Compound  Symmetry  Case  Theory  Result  measured
Sc2AgGe2  P4/mbm  -  DFT (r2SCAN)  magnetization M 0.0 μB/atom  -
Mg3V2O8  Cmce  (131) surface  r²SCAN+rVV10  E_surf 1.1 J m-2  -
PaZrCo (130)  Fddd  nonmagnetic calculation  DFT (r2SCAN)  E_surf 1.8 J m-2  -
hcp Y (10-12)  -  -  DFT (r2SCAN)  work function Φ 3.0 eV  Y (P63/mmc): work function 3.1 eV (photoelectric measurement)
Sc6Cu2O  C2/m  -  DFT (r2SCAN)  enthalpy of formation -0.8 eV per atom  -
CsCl-type LuIr  -  -  DFT (r2SCAN)  root-mean-square Fermi speed ⟨v_F²⟩^(1/2) 5.59 10⁵ m/s; ħω_p,a 3.91 eV; plasma energy along the b direction 3.91 eV; Drude plasma frequency for E ∥ c 3.91 eV  -
TiS3  P21/m  -  vdW-DF-cx  magnetization M 0.0 μB/atom  -
TiTaN (10-1)  P2/m  -  DFT (r2SCAN)  E_surf 2.8 J m-2  -